compound & space group & case & method & remark & result & lab value \\
\hline
CoPtSi2 & Pmn2_1 & - & r2SCAN & doubtful: it includes the strain energy of another functional's geometry & formation energy -0.56 eV/atom & - \\
OsRu3GeSn3 & P1 & - & SCAN & doubtful: it includes the strain energy of another functional's geometry & formation energy 0.05 eV/atom & - \\
LaAgPbSb & P4/nmm & Cd incorporated on the Ag sublattice, 1 in every 8 substituted & MACE-MPA-0 (machine-learned potential) & - & substitution energy -0.16 eV & - \\
Mg2Pb & Fm-3m & - & PBE & - & volume 27.7 Å³/atom & volume = 26.38 Å³/atom (293 K, diffraction) \\